DFT results

We ran r²SCAN on interstitial Ne in Fe7Ni2 (P-3m1) and found that its volume occupied by a single inserted Ne atom is 19.7 Å^3 and its net cell magnetic moment change ΔM for one added Ne atom is 0.10 μB.
When iron(III) vanadate (C2/m) is calculated with r2SCAN+U, the maximum on-site magnetic moment is 3.95 μB, the μ_0M_s is 0.00 T and the lowest energy among non-FM spin configurations, referenced to FM is -13 meV per magnetic atom. In experiments on FeVO4 (P-1), the ordered moment is 4.51 μB (for Fe, the largest of three sites, along the ellipse's major axis, at 2 K, by neutron diffraction).
We ran r2SCAN+rVV10 on SbXe8I7F56 (I4) and found that its net magnetization is 0.00 μB/atom.
We ran r²SCAN on a (152)-oriented ordered Hg0.2Zn0.8Te0.2Se0.8 surface (Imm2) and found that its surface formation energy is 0.31 J m⁻².
We ran r²SCAN on NbMo2Re intermetallic (F-43m) and found that its formation energy from the elements is -0.15 eV atom⁻¹.
When Na8ZrO6 (sodium zirconium oxide) (R-3) is calculated with r²SCAN, the compression modulus is 75 GPa.
We ran r²SCAN on Ge2As2Se5 (P-3m1) and found that its ε∞ (r2SCAN) is 36.53.
We ran the study of a defect (r2SCAN, against HSE06's band edges) on K on Ba's site in Ba3Mo2O9 (R-3c) and found that its ΔHf of the defect at EF = E_VBM + Eg/2 in its most favorable growth limit is 0.70 eV.
We ran r²SCAN on a (010) slab of ScTa2C3 (scandium tantalum carbide) (Immm) and found that its surface formation energy is 1.57 J m⁻².
We ran HSE06 on Ga2Se5 (gallium selenide) (C2) and found that its calculated direct gap Eg^dir is 2.43 eV and its calculated SOC-corrected band gap is 2.09 eV.
When Ge3Se4 (P2_12_12_1) is calculated with HSE06, the calculated direct gap Eg^dir is 1.99 eV and the calculated SOC-corrected band gap is 1.76 eV.
We ran r2SCAN+rVV10 on Ba5P2O2 (Ima2) and found that its formation energy from the elements is -1.95 eV atom⁻¹.
We ran r²SCAN on Cr2NdGe2N (P4/mmm) (remark: 4f moments left out) and found that its maximum on-site magnetic moment is 2.37 μB, its μ_0M_s is 0.00 T, its absolute spin polarisation at the Fermi level is 0.00 % and its lowest energy among non-FM spin configurations, referenced to FM is -145 meV per magnetic atom.
When ordered AgGaSe1.5S0.5 (C2) is calculated with r²SCAN, the ε∞ (r2SCAN) is 7.30.
We ran r²SCAN on a (311) slab of W24Mo7Sb (tungsten molybdenum antimonide) (Fm-3m) and found that its surface formation energy is 3.58 J m⁻².
We ran r²SCAN on Pt15AlSn4 (P4/mmm) and found that its formation energy from the elements is -0.46 eV atom⁻¹.
When ZrNi2Si2 (zirconium nickel silicide) (I4/mmm) is calculated with PBEsol, the formation energy from the elements is -0.90 eV atom⁻¹.
When Mn5Pd10In4Sb (R-3m) is calculated with r²SCAN, the maximum on-site magnetic moment is 4.22 μB, the μ_0M_s is 0.79 T, the absolute spin polarisation at the Fermi level is 16 % and the lowest energy among non-FM spin configurations, referenced to FM is 12 meV per magnetic atom.
When a neutral vacant lithium site (Va_Li) in Li3Rh2Zn4 intermetallic (P-3m1) (Li-rich limit) is calculated with r²SCAN, the E_form is 1.09 eV.
We ran r²SCAN on a (11-2) slab of Ni7PtSi8 (nickel platinum silicide) (P-1) (ISPIN = 1) and found that its surface formation energy is 1.77 J m⁻².
When InGaS3 (indium gallium sulfide) (P6_1) is calculated with HSE06, the average volume per atom is 24.3 A^3/atom.
When a (101) slab of Ta5Ge3 (tantalum germanide) (I4/mcm) is calculated with r²SCAN, the workfunction is 3.81 eV.
When a (130) slab of Hf3GaC (hafnium gallium carbide) (Cmcm) is calculated with r²SCAN, the workfunction is 4.00 eV.
We ran r2SCAN+D4 on AgRhS2 (P21/m) and found that its elastic shear modulus is 24 GPa and its modulus of elasticity is 68 GPa.